Pb2Be4S3Se3 in P3m1 was studied in HSE, where its computed Eg equals 0.00 eV.

chalcopyrite magnesium silicon arsenide (+1.5% biaxial strain in the (001) plane) was studied in HSE, where its computed Eg equals 1.68 eV. Experiment gives unstrained MgSiAs2 (I-42d) a band gap of 1.83 eV.

TiPt₄Al₃ in I4/mmm was studied in HSE, where its computed Eg equals 0.00 eV.

MoZnInF₆ in P312 was studied in evGW0@r2SCAN, where its computed Eg equals 5.02 eV.

Within HSE12s, NbCrN in P4/nmm is found to have a computed Eg of 0.00 eV.

Within r²SCAN, AlB₃N₃As in R3m is found to have a computed Eg of 0.00 eV.

Within HSE, PdAu2Zn2 in R-3m is found to have a computed Eg of 0.00 eV.

Within r2SCAN+D3(BJ), CuSeO3 in P-1 (at 4 GPa) (remark: not the ground state) is found to have a computed Eg of 0.94 eV. When CuSeO3 (phase not stated) at ambient pressure is measured, the band gap is 3.9 eV.

Mo2PtS6 in C2/m (on the lattice of Sn2PtS6) was studied in rVV10, where its computed Eg equals 0.00 eV.

Sr₂CuO₄ in I4/mmm (at 16 GPa) was studied in WC, where its computed Eg equals 0.00 eV.

CaMg₃Se₄ in Cm (at 2 GPa) was studied in HSE, where its computed Eg equals 2.74 eV.

Within M06, GaAl₂As₂Sb in I-4m2 is found to have a computed Eg of 2.13 eV.

Within HISS, Cu₂SiS₃ in Cmc2₁ is found to have a computed Eg of 2.86 eV. When Cu2SiS3 (phase not stated) is measured, the band gap is 2.56 eV.

MgZn₃S₂Se₂ in R3m (-1% uniaxial strain along [0001]) was studied in HSE, where its computed Eg equals 2.69 eV.

Within HSE, B₂AsP in P-4m2 is found to have a computed Eg of 1.81 eV.

ScZr₄Cu in P4/mmm was studied in MS0, where its computed Eg equals 0.00 eV.